First-principles data

Fe(OH)Br [C2/m, monoclinic] / r²SCAN+rVV10 / site magnetic moment (max.) 3.36 Bohr magnetons / spontaneous magnetization 0.00 T / magnetic energy difference ΔE = E_other − EFM (lowest-energy other order) -8 meV per magnetic atom
PaNiGa [F-43m, cubic] / r²SCAN / volume 19.6 Å³ per atom
LiPbVO₄ [Fdd2, orthorhombic] / r²SCAN / net spin moment 0.00 μB per atom
V₃O₂F₄ [P4₁2₁2, tetragonal] / r²SCAN+rVV10 / volume 11.2 Å³ per atom
ZnBe3Se4 [P-43m] / r²SCAN+rVV10 / volume 18.4 Å³ per atom
NiGa [P2₁3, cubic] / PBE / bulk modulus K 143 GPa
W₄ReAlC₆ [R-3m, rhombohedral], spin-unpolarized / r²SCAN / modulus of rigidity 233 GPa / Young's modulus E 576 GPa
CsZnAs [P6₃/mmc, hexagonal], temperature: 300, carriers: electrons, doping: 19 / r²SCAN / AMSET electron mobility along the second-best axis at room temperature 71 cm²/(V s) / Fröhlich scattering fraction for electrons in the impurity-free crystal at room temperature 99 % / μe (n = 10¹⁹ cm⁻³, 300 K, AMSET) 128 cm²/(V s) / σ (AMSET, ne = 10¹⁹ cm⁻³, T = 300 K) 206 S/cm / deformation potential constant E1 for electrons 1.8 eV / high-frequency dielectric constant used as input to AMSET 8.4
Sr2BeN2 [R-3m] / r²SCAN / formation energy per atom -0.95 eV atom⁻¹
Cs₃CuO₃ [Cmcm, orthorhombic], pH: 7 / a Pourbaix diagram (r²SCAN, with tabulated energies of ions and oxides) / aqueous decomposition free energy ΔG_pbx at 1.23 V and pH 7 0.93 eV atom⁻¹ / fraction of atoms, not counting oxygen and hydrogen, that pass into solution or the gas phase at pH 7 and a potential of 1.23 V 75 % / volume ratio of oxygen-containing solid products to the parent phase at pH 7 and 1.23 V 0.1
BaSrMgWO6 [F-43m] / r²SCAN / volume 12.9 Å³ per atom
Ba(IO3)2 [C2/c] / PBE / formation energy per atom -1.01 eV atom⁻¹; vs observed: formation enthalpy -1027 kJ/mol (compiled standard thermochemical table)
CoICl [I2₁2₁2₁, orthorhombic] / r²SCAN / density 3.74 g/cm³ / atomization energy per atom 3.07 eV atom⁻¹
Tl₃Fe₃O₂Cl₈ [Fmm2, orthorhombic] / r²SCAN+U+rVV10 / volume 25.5 Å³ per atom
Ba₂CuOsO₆ [I4/mmm, tetragonal] / r²SCAN / density 7.78 g/cm³ / signed distance to the hull of all other phases (positive above) 9 meV/atom / atomization energy per atom 5.26 eV atom⁻¹ / total DOS at the Fermi energy 0.61 per eV per atom
Mn2CrO6 [P-1], element: Li / r²SCAN+U / theoretical Eg after Li filling 1.25 eV
Li2YAlO4 [I-42m] / r²SCAN / theoretical electronic band gap 5.90 eV
LiMnNiSi [F-43m, cubic] / r²SCAN / formation energy per atom -0.39 eV atom⁻¹
BaReO₃Cl₃ [P1, triclinic] / r²SCAN / volume 23.0 Å³ per atom
Mg₄Zr₅Ni₆ [Amm2, orthorhombic] / PBEsol, at 300 K with vibrations / V(300 K) from PBEsol including phonons 16.84 Å³ per atom
KInTe₂ [I4/mcm, tetragonal] / r²SCAN / volume 35.2 Å³ per atom; vs observed: volume 33.78 Å³/atom (296 K, diffraction)
Li₂SrGeS₄ [I-42m, tetragonal] / HSE06 / formation energy per atom -1.37 eV atom⁻¹
HfIrAu [F-43m, cubic] / PBE / volume 20.9 Å³ per atom
TlBiF₆ [R-3m, rhombohedral] / HSE06 / volume 19.0 Å³ per atom
Mg₂HgF₆ [P-31m, trigonal] / r²SCAN / density 5.28 g/cm³ / signed distance to the hull of all other phases (positive above) 35 meV/atom / atomization energy per atom 4.08 eV atom⁻¹
Y₂Rh₃Si₅ [C2/c, monoclinic] / r²SCAN / formation energy per atom -1.03 eV atom⁻¹
BaAu₂ [P6/mmm, hexagonal] / r²SCAN / volume 28.4 Å³ per atom; vs observed: volume 27.44 Å³/atom (diffraction)
TiO2 [C2] / r²SCAN / density 3.05 g/cm³ / signed distance to the hull of all other phases (positive above) 104 meV/atom / atomization energy per atom 6.68 eV atom⁻¹; vs observed: TiO2 (phase not stated): density 4.26 g/cm³ (theoretical density); TiO2 (rutile, P42/mnm): cohesive energy 6.63 eV per atom
Na₂Li₂P₂S₆ [C2/m, monoclinic] / HSE06 / theoretical Eg^dir 4.07 eV
TiB₂ [R-3m, rhombohedral] / PBE / net spin moment 0.00 μB per atom
Na₃MnPO [P4/nmm, tetragonal] / r²SCAN / net spin moment 0.00 μB per atom
BaFe₂O₄ [Cc, monoclinic] / r²SCAN+U / net spin moment 0.00 μB per atom